Simulation summary

crystal, space group, system, theory, remark, result, measured
zinc-blende BeS, #216, "under uniaxial strain of +1% in the [110] direction, other dimensions fixed", HSE06@PBE, -, theoretical minimum vertical band gap 6.762 eV, -
cubic SnPdMgAg, #216, lattice fixed to that of LiMgPdSn, DFT (PBEsol), without LO-TO splitting, highest-frequency Γ mode without LO–TO splitting 247 1/cm, -
tetragonal Al2GaBN4, #121, -, revTPSS, -, average volume per atom 9 Å³/atom, -
B31 NiSi, -, -, DFT (PBEsol), -, lattice parameter a 5.115 Å; unit-cell edge length b 3.354 Å; c 5.506 Å; mass per unit volume 6.102 g/cc; nearest-neighbor distance averaged over all atoms 2.264 Å, "a = 5.178, b = 3.331 Å (orthorhombic Pnma, Pnma setting, powder XRD, on the paper's own axes), density 5.86 g/cm³ (B31 (MnP type))"